Ir4Zn3Si (I4/mmm) | r²SCAN | a-axis lattice constant 4.205 Å | c 12.01 Å
RhHg₂ (P4/mmm, no. 123), Zn_Hg center, 1 in 16 | r²SCAN | a-axis lattice constant 4.560 Å | c 3.023 Å | average of the 10 shortest interatomic distances from the doping site 2.915 Å | change in cell volume per atom -1.339 %
LaPtSbO₆ (P312, no. 149) | HSE06 | a-axis lattice constant 5.254 Å | c 5.204 Å | mass per unit volume 7.364 g/cm^3 | average nearest-neighbour interatomic distance 2.041 Å | shortest nearest-neighbor distance 1.990 Å
TlAsTe₂ (R3m, no. 160) | HSE06 | a-axis lattice constant 4.188 Å | c 24.48 Å | mass per unit volume 7.163 g/cm^3 | average nearest-neighbour interatomic distance 2.999 Å | shortest nearest-neighbor distance 2.867 Å
PbPo (Fm-3m, no. 225) | r²SCAN | a-axis lattice constant 6.667 Å [experimental value: a = 6.59 Å (NaCl type, 298 K)]
ScTiIrNi (F-43m, no. 216), Co_Ni center, 1 in 8 | r²SCAN (remark: doubtful) | a-axis lattice constant 6.237 Å | average of the 8 shortest interatomic distances from the doping site 2.697 Å | change in cell volume per atom 0.106 %
PtSbSe (P3m1, no. 156) | r²SCAN | a-axis lattice constant 3.912 Å | c 4.990 Å | mass per unit volume 9.936 g/cm^3 | average nearest-neighbour interatomic distance 2.621 Å | shortest nearest-neighbor distance 2.614 Å
InBiTe (Pnma), P substituting for Te, 1 in 8 | r²SCAN | a-axis lattice constant 17.22 Å | b lattice parameter 4.410 Å | c 5.582 Å | average of the 3 shortest interatomic distances from the doping site 2.561 Å | change in cell volume per atom -2.729 %
SrRh₂P₂ (I4/mmm, no. 139) | r²SCAN | a-axis lattice constant 3.927 Å | c 11.96 Å [experimental value: a = 3.937, c = 11.715 Å (single crystal, 297.9 K, single-crystal X-ray diffraction)]
In₃Ga₂P₂Sb₃ (C2, no. 5), Zn_Ga center, 1 in 6 | r²SCAN | a-axis lattice constant 13.69 Å | b lattice parameter 6.106 Å | c 9.621 Å | average of the 4 shortest interatomic distances from the doping site 2.558 Å | change in cell volume per atom -0.263 %
Hf₂Cu₂SnSiP₂ (P-4m2, no. 115) | r²SCAN | a-axis lattice constant 3.677 Å | c 9.478 Å | mass per unit volume 8.977 g/cm^3 | average nearest-neighbour interatomic distance 2.551 Å | average nearest-neighbor distance around P (CN = 8) 2.587 Å
AgFeF₄ (Cmcm, no. 63), Mn_Fe center, 1 in 6 | r²SCAN (remark: not the ground state) | a-axis lattice constant 3.902 Å | b lattice parameter 11.18 Å | c 7.535 Å | average of the 6 shortest interatomic distances from the doping site 1.936 Å | change in cell volume per atom -0.040 %
Pd₃Bi (Pmma, no. 51), Si_Bi center (site 2 of 2), 1 in 8 | r²SCAN | a-axis lattice constant 9.326 Å | b lattice parameter 6.116 Å | c 4.770 Å | average of the 12 shortest interatomic distances from the doping site 2.760 Å | change in cell volume per atom -1.508 %
Ba₃Au₉Sn₂ (C2/m, no. 12) | r²SCAN | a-axis lattice constant 15.26 Å | b lattice parameter 9.907 Å | c 4.803 Å
PNO (Cc, no. 9) | HSE06 | a-axis lattice constant 6.614 Å | b lattice parameter 6.624 Å | c 4.638 Å | angle β between the conventional lattice vectors a and c 131.1 degrees
Y₃MoO₆ (R-3, no. 148), Nb_Mo center (site 2 of 2), 1 in 4 | r²SCAN | a-axis lattice constant 9.508 Å | c 10.86 Å | average of the 6 shortest interatomic distances from the doping site 2.180 Å | change in cell volume per atom 0.240 %